SOGGA predicts that Pt₂CuAl₂ (P4/mbm) has a near-Fermi-level density of states (DOS, window half-width ≈ 0.4 eV) of 0.244 states/eV per atom. DFT-PBEsol gives the (100) surface of ScNbCo2Sb2 (Pmn21) (10.5 Å film) an EA of 4.00 eV. SevenNet-0 (machine-learned potential) predicts that a neutral F vacancy defect (VF) (next to 1 Li) in Li₂CaHfF₈ (I4̄) (24-atom cell, chemical potentials of the pure elements) has an E_f of 6.19 eV. DFT-PBEsol gives BeZn₄Se₃Te₂ (Imm2) a calculated maximum gap around the Fermi energy of 1.201 eV and a calculated electronic gap between occupied and empty levels of 1.201 eV. MACE-MPA-0 (machine-learned potential) predicts that Ti₃Zn₂O (P4₁32) has a Voigt–Reuss–Hill shear modulus of 78.58 GPa, an aggregate Young's modulus Y (VRH) of 199.8 GPa, an elastic stiffness constant C11 of 233.1 GPa, an elastic stiffness constant C12 of 101.8 GPa, an elastic stiffness constant C44 of 88.65 GPa and a VRH Poisson's ratio of 0.271. MACE-MPA-0 (machine-learned potential) gives Ni₆In₂N (Fm3̄m) a Voigt–Reuss–Hill shear modulus of 54.60 GPa, an aggregate Young's modulus Y (VRH) of 146.0 GPa, an elastic stiffness constant C11 of 191.5 GPa, an elastic stiffness constant C12 of 127.6 GPa, an elastic stiffness constant C44 of 78.17 GPa and a VRH Poisson's ratio of 0.337. DFT-HSE06 predicts that a thin film exposing the (100) face of YMn₂GeSi (≈8 Å thick, Mn → Cr substitution at the outermost Mn sites) has a calculated VBM–CBM gap of 0.00 eV. DFT-r2SCAN gives neutral antisite Pt on the Fe sublattice (PtFe) in Fe₃PtNi₄ (R3̄m) (32-atom cell, chemical potentials of the pure elements) an E_f of -0.25 eV. DFT-PBEsol predicts that FePdNi₃ (P1̄) (remark: without LO-TO splitting) has a top zone-centre optical mode of 300 cm-1. r²SCAN+SOC gives Ba₂Zn(110) (I4/mmm) (14.3 Å thick film) (remark: doubtful: it includes the strain energy of another functional's geometry) an E_surf of 0.41 J m-2. DFT-r2SCAN gives a Fe atom occupying a W lattice site (FeW) (next to 2 Ge and 8 Si) in WMoGeSi₃ (P4/mmm) (substitution level 1/8) a near-Fermi-level density of states (DOS, window half-width ≈ 0.4 eV) of 0.128 states/eV per atom, a spin polarization near the Fermi level of 12.03 %, a total spin magnetic moment of the cell of 1.994 μB and a largest on-site spin moment of 2.058 μB. HSE12s gives FeAuZn(110) (P4/nmm) (8.3 Å thick film) a net magnetization of 1.06 μB per atom. DFT-PBEsol gives Ba8Pd4TeS3 (C2/m) a mean atomic volume of 33.5 Å^3/atom. mTASK gives TiSiO₄ (P6₃mc) (remark: doubtful) a hole effective mass (harmonic mean over directions) of 1.821 m0. PET-OMat-S (machine-learned potential) predicts that LaZnAl(110) (C2/m) (3.9 Å thick film) has an E_surf of 1.13 J m-2. DFT-r2SCAN gives Ba2Mg4Te5S (C2) a hole effective mass (harmonic mean over directions) of 0.394 m0 and an alloy formation enthalpy from the Immm parent compounds BaMg₂S₃ and BaMg₂Te₃ of 17.74 meV atom⁻¹. DFT-PBEsol predicts that MnNbO₄ (I4̄m2) has a near-Fermi-level density of states (DOS, window half-width ≈ 0.2 eV) of 0.228 states/eV per atom, a spin polarization near the Fermi level of 74.00 %, a Voigt–Reuss–Hill shear modulus of 51.26 GPa, an aggregate Young's modulus Y (VRH) of 138.8 GPa, an elastic stiffness constant C11 of 332.7 GPa and an elastic stiffness constant C12 of 107.0 GPa. DFT-r2SCAN predicts that a Zr atom occupying a Sc lattice site (ZrSc) in Sc₆Si₂C (Fm3̄m) (substitution level 1/24) has a substitution energy E_sub of 0.15 eV. DFT-HSE06 gives SnSi2GeSe8 (C2) an average nearest-neighbor distance around Ge (CN = 4) of 2.380 Å and an average nearest-neighbor distance around Si (CN = 4) of 2.277 Å. DFT-HSE06 gives Ru₃Ir (Pmmn) a near-Fermi-level density of states (DOS, window half-width ≈ 0.2 eV) of 0.659 states/eV per atom. r²SCAN+rVV10 gives PbBrI (Pnma) a calculated maximum gap around the Fermi energy of 2.849 eV and a calculated electronic gap between occupied and empty levels of 2.849 eV. DFT-HSE06 predicts that the neutral O interstitial (Oᵢ) in NiAl (I4₁/amd) (Ni-rich case, periodic cell with 36 atoms) (remark: doubtful: it includes the strain energy of another functional's geometry) has an E_f of -0.40 eV. DFT-PBEsol gives a neutral Ti vacancy defect (VTi) (next to 3 C and 3 N) in Ti₄NbCN₄ (R3̄m) (simulation box of 40 atoms) a near-Fermi-level density of states (DOS, window half-width ≈ 0.4 eV) of 0.334 states/eV per atom. MS-PBEl predicts that perovskite CaNbO₃ (remark: doubtful: it includes the strain energy of another functional's geometry) has an E_f of -2.75 eV/atom. DFT-r2SCAN predicts that Na6P2SbSe7 (Cm) (close pair) has a closest separation of the Sb atom pair of 3.000 Å. PET-MAD-S 1.6 (machine-learned potential) predicts that In substituting for Si in Y2Cu3Si (Pmm2) (1 in 4) has a substitution energy E_sub of 0.84 eV. vdW-DF predicts that TiNi₂Si₆(101̄0) (P3̄m1) (9.6 Å thick film) has a near-Fermi-level density of states (DOS, window half-width ≈ 0.2 eV) of 0.408 states/eV per atom. MACE-MPA-0 (machine-learned potential) predicts that Sr₃CaS₄(110) (P4/mmm) (5.9 Å thick film) has an E_surf of 0.39 J m-2. DFT-PBEsol gives Ag substituting for Ti in Ruddlesden–Popper Sr3Ti2O7 (I4/mmm) (10% Ag) a calculated maximum gap around the Fermi energy of 0.831 eV and a calculated electronic gap between occupied and empty levels of 0.307 eV. In the lab, undoped Sr3Ti2O7 (I4/mmm) shows a band gap of 3.14 eV (powder, UV-visible diffuse reflectance). DFT-HSE06 predicts that a neutral Sn vacancy defect (VSn) (site 2 of 2) in HfSn₃O₈ (Immm) (simulation box of 24 atoms) has a calculated electronic gap between occupied and empty levels of 1.426 eV, a total spin magnetic moment of the cell of 4 μB and a largest on-site spin moment of 1.021 μB. DFT-r2SCAN gives an atomically thin sheet of CuC₄N₂H₄Cl₂ an ionization potential of 5.90 eV. DFT-PBEsol gives a neutral In vacancy defect (VIn) in MnAgIn₂Se₄ (I4̄2m) (32-atom cell, chemical potentials of the pure elements) an E_f of -0.09 eV.